DFT results

| Compound | Space group | System | Method | Remark | Ionisation energy [eV] | measured |
|---|---|---|---|---|---|---|
| ZrSe$_2$ | - | 2D slab | PBEsol | - | 5.53 | - |
| AgInTe2 | R3m | (11-20) surface, 7.0 Å film | PBE | - | 5.02 | - |
| (110)-oriented Ga$_2$AlSb$_3$ surface | C222$_1$ | 5.8 Å thick layer | HSE06@PBE | - | 4.59 | - |
| (11$\bar{2}$0)-oriented rhombohedral LiNbO$_3$ surface | R3c | 5.1 Å thick layer | HSE06@PBE | - | 7.47 | - |
| (11$\bar{2}$0)-oriented Cd$_2$Be$_2$S$_3$Te surface | P3m1 | 5.9 Å thick layer | PBE | - | 5.63 | - |
| As2Sb2Br5ClI6 | - | sheet | MS2 | doubtful | 6.88 | - |
| Sn$_3$Se$_2$S$_4$ | - | zirconium on the tin site (ZrSn) (site 1 of 2) in a sheet, 1 of 12 replaced | LDA | - | 6.71 | - |
| MgZnO$_2$ | - | (110)-oriented slab, parent-cubic {100} orientation, with a thickness of about 8 Å | PBE0@PBE | - | 6.31 | - |
| SnSSe | C2/m | 2D slab, 2L | HSE06 | - | 6.69 | - |
| (11$\bar{2}$0)-oriented Al$_3$As$_2$Sb surface | P3m1 | 8.3 Å thick layer | HSE06@PBE | - | 5.45 | - |
| (11$\bar{2}$0)-oriented O3-NaCoO$_2$ surface | R$\bar{3}$m | 10.1 Å thick layer | r²SCAN | - | 3.63 | - |
| In2Ga4SeS5 | - | sheet | HSE03 | - | 6.42 | - |
| (001)-oriented BaAg$_2$SnS$_4$ surface | I222 | 4.2 Å thick layer | HSE06@PBE | - | 6.52 | - |
| (10$\bar{1}$0)-oriented w-BN surface | P6$_3$mc | 8.8 Å thick layer | WC | - | 6.39 | - |
| (11$\bar{2}$0)-oriented Ca$_2$PI surface | R$\bar{3}$m | 12.9 Å thick layer | AM05 | - | 3.37 | - |
| (100)-oriented LiZnPS$_4$ surface | I$\bar{4}$ | 14.3 Å thick layer | PBE | - | 6.06 | - |
| (10$\bar{1}$0)-oriented ScGaN$_2$ surface | R$\bar{3}$m | 5.4 Å thick layer | PBEsol | - | 3.56 | - |
| WMoSe2Te2 | Pm | sheet, 3 layers | r²SCAN | doubtful | 5.06 | - |
| (110)-oriented zinc-blende CdTe surface | F$\bar{4}$3m | 9.2 Å thick layer | PBEsol | - | 5.28 | ionisation energy = 5.8 eV ((110) face) |
| KO$_3$Br | - | (11$\bar{2}$0)-oriented slab, about 12 Å thick, with selenium in place of the outermost oxygen | PBEsol | - | 5.88 | - |
| (110)-oriented rock-salt PbSe surface | Fm$\bar{3}$m | 17.4 Å thick layer | PBEsol | - | 4.62 | - |
| (001)-oriented HfZrO$_4$ surface | P2$_1$/c | 10.8 Å thick layer | PBEsol | - | 6.55 | - |
| (001)-oriented Hg$_3$O$_2$Cl$_2$ surface | P2$_1$/c | 9.6 Å thick layer | PBE+D4 | doubtful: the cells may differ in a second way, such as a distortion that only some of them made, so their differences needn't come from the stated change | 6.89 | - |
| (110)-oriented TiPtSi surface | F$\bar{4}$3m | 8.3 Å thick layer | PBE | - | 4.18 | - |
| (001)-oriented Ge$_4$Si surface | C2/m | d$_{slab}$ = 16.5 Å, hydrogen termination | PBE | - | 4.60 | - |
| 3R-MoTe$_2$ | - | 2D slab, 1 monolayer | LDA | - | 5.10 | MoTe2 (P63/mmc): ionisation energy = 4.9 eV ((0001) face, photoemission) |
| (001)-oriented TiGeO$_4$ surface | P$\bar{4}$2$_1$m | 17.6 Å thick layer | PBEsol | - | 5.76 | - |
| (110)-oriented HfTiO$_4$ surface | Pmc2$_1$ | 3.6 Å thick layer | LDA+U | - | 7.55 | - |
| (11$\bar{2}$0)-oriented LiInTe$_2$ surface | P3m1 | 6.9 Å thick layer | PBE+D3(BJ) | - | 5.31 | - |
| (11$\bar{2}$0)-oriented GaAl$_3$Sb$_4$ surface | R3m | 8.7 Å thick layer | BLYP+D3 | - | 4.37 | - |
| (100)-oriented tetragonal ZrO$_2$ surface | - | 7.2 Å thick layer | PBEsol | - | 5.91 | - |
| delta-GaSe | P63mc | sheet, 3 layers | r²SCAN+D3(BJ) | - | 5.57 | GaSe (P-6m2): ionisation energy = 5.4 eV (ultraviolet photoemission in ultrahigh vacuum) |